HSE06+D3(BJ) gives CSe2Ta2 [#166] a volume of 16.2 Å³ per atom.
Experiment gives Si (Fd-3m) a volume of 20.02 Å³/atom (300 K, diffraction). DFT (r2SCAN) gives Si [#11] a volume of 20.8 Å³ per atom.
When Rh3Ta (Pm-3m) is measured, the volume is 14.38 Å³/atom (diffraction). r²SCAN+SOC predicts that L12 Rh3Ta has a volume of 14.4 Å³ per atom.
MACE-MPA-0+D3(BJ) (machine-learned potential) gives AsB4N3 [#215] a volume of 7.7 Å³ per atom.
rMS-RPBEl gives ordered Mg0.75Zn0.25O [#123] a volume of 9.8 Å³ per atom.
AM05 gives CN3NbZr3 [#25] a volume of 11.7 Å³ per atom.
DFT (r2SCAN) gives AsGaSSe3 [#1] a volume of 27.1 Å³ per atom.
r²SCAN+D3(BJ) gives Mo3S5SnTe3 [#156] a volume of 22.2 Å³ per atom.